Calculations on AsKO₄Zn (space group Cc, monoclinic) with DFT-r2SCAN yield a volume of 15.4 Å³/atom.
With DFT-r2SCAN, we obtain for CuGa2Si2As5 (space group C2) a volume of 21.4 Å³/atom.
With DFT-r2SCAN, we obtain for Nd₂O₅Se₂Ti₂ (space group I4/mmm, tetragonal) a volume of 16.6 Å³/atom.
With DFT-r2SCAN, we obtain for Ga₃Yb (space group Pm-3m, cubic) a volume of 18.4 Å³/atom.
Calculations on AsAuSb (space group P2₁3, cubic) with r²SCAN+rVV10 yield a volume of 22.5 Å³/atom.
With r²SCAN+rVV10, we obtain for O₄Rb₃Ta (space group Cm, monoclinic) a volume of 22.2 Å³/atom.
With r²SCAN+rVV10, we obtain for LiCl3 (space group Pnma) a volume of 25.6 Å³/atom.
Calculations on fcc H₃Tb with DFT-r2SCAN yield a volume of 8.7 Å³/atom.
With r²SCAN+rVV10, we obtain for I₆Ra₂Sr (space group P-3m1, trigonal) a volume of 47.2 Å³/atom.
With r²SCAN+U, we obtain for CoCrF₄Li₆O₄ (space group P2/m, monoclinic) a volume of 8.2 Å³/atom.
As measured, Ba2YCu3O6 (P4/mmm) has a volume of 14.75 Å³/atom (diffraction). With r²SCAN+rVV10, we obtain for tetragonal Ba2YCu3O6 (space group P4/mmm) a volume of 14.5 Å³/atom.
Calculations on CO₆SSr₂ (space group Pm, monoclinic) with DFT-r2SCAN yield a volume of 13.7 Å³/atom.
Calculations on S₄Sc₂Zn thiospinel with DFT-r2SCAN yield a volume of 20.6 Å³/atom.
Calculations on Co₄LiP₄Sr (space group P4/mmm, tetragonal) with DFT-PBEsol yield a volume of 13.9 Å³/atom.
With DFT-r2SCAN, we obtain for HRhTi (space group P4/mmm, tetragonal) a volume of 10.5 Å³/atom.
With DFT-r2SCAN, we obtain for Co₄Pa₃Sn₄Th (space group C2, monoclinic) (spin-unpolarized) a volume of 22.0 Å³/atom.
Experimentally, WSe2 (P63/mmc) has a volume of 20.26 Å³/atom (diffraction). With r²SCAN+D4, we obtain for WSe2 (space group P-6m2) a volume of 22.7 Å³/atom.
With r²SCAN+rVV10, we obtain for F₆InSiTl (space group P3m1, trigonal) a volume of 14.9 Å³/atom.
Calculations on Al₈N₉Zr₂ (space group P3m1, trigonal) with DFT-r2SCAN yield a volume of 11.4 Å³/atom.
Calculations on Ga₂RuSn (space group P4₂/mnm, tetragonal) with DFT-r2SCAN yield a volume of 18.8 Å³/atom.
Calculations on O₉Y₂Zr₃ (space group P-1, triclinic) with DFT-r2SCAN yield a volume of 12.5 Å³/atom.
Calculations on In₂MgTe₃ (space group Cmcm, orthorhombic) with r²SCAN+rVV10 yield a volume of 31.5 Å³/atom.
As measured, Ga2Se3 (Cc) has a volume of 24.56 Å³/atom (diffraction). With DFT-HSE06, we obtain for monoclinic Ga₂Se₃ a volume of 25.7 Å³/atom.
With DFT-r2SCAN, we obtain for Ca₂H₆Os (space group P-3m1, trigonal) a volume of 10.5 Å³/atom.